Calculated properties

## triclinic Ra4Ba2As3I3 (P-1)
HSE06 results
volume: 45 Å³/atom

## monoclinic BiAgKCl6 (C2)
PET-MAD-S 1.6 (machine-learned potential) results
volume: 31 Å³/atom

## tetragonal AlInNi2Pt2Ti2 (P-4m2), -1% [001] uniaxial strain
SevenNet-0 (machine-learned potential) results
volume: 15 Å³/atom

## CrIr3 (Pm-3m)
r2SCAN results
volume: 14 Å³/atom

## trigonal Rb2K2SeSO6 (P3m1)
r2SCAN results
volume: 20 Å³/atom

## In2Al4AsSb5 (P3m1)
mBEEF results
volume: 30 Å³/atom

## orthorhombic AlGaP2 (Pmm2)
r2SCAN results
volume: 20 Å³/atom

## orthorhombic InB4As5 (Imm2)
r²SCAN+D3(BJ)-ATM results
volume: 16 Å³/atom

## tetragonal GaZn2CuTe4 (I-42m), biaxial ε_∥ = -0.8%, (100) plane
r2SCAN results
volume: 28 Å³/atom

## Sn2SiS2Se4 (P3m1)
HSE06+D3 results
volume: 24 Å³/atom

## monoclinic Ni8PdCo3 (C2/m)
PBEsol results
volume: 11 Å³/atom

## Li2CuAsS4 (I-42m)
r2SCAN results
volume: 19 Å³/atom

## CN2OS2 (P212121)
rVV10 results
volume: 17 Å³/atom

## orthorhombic GaS (gallium(II) sulfide) (Pnnm), +1% [100] uniaxial strain
r2SCAN results
volume: 23 Å³/atom
measured: unstrained GaS (P63/mmc): volume = 21.57 Å³/atom (diffraction)

## WN2 (P-6m2)
WC results
volume: 9 Å³/atom
measured: WN2 (R-3m): volume = 13.18 Å³/atom (diffraction)

## cubic WO2 (tungsten dioxide) (Fm-3m), biaxial ε_∥ = -0.5%, (001) plane
HSE06 results
volume: 10 Å³/atom
measured: unstrained WO2 (P21/c): volume = 11.09 Å³/atom (diffraction)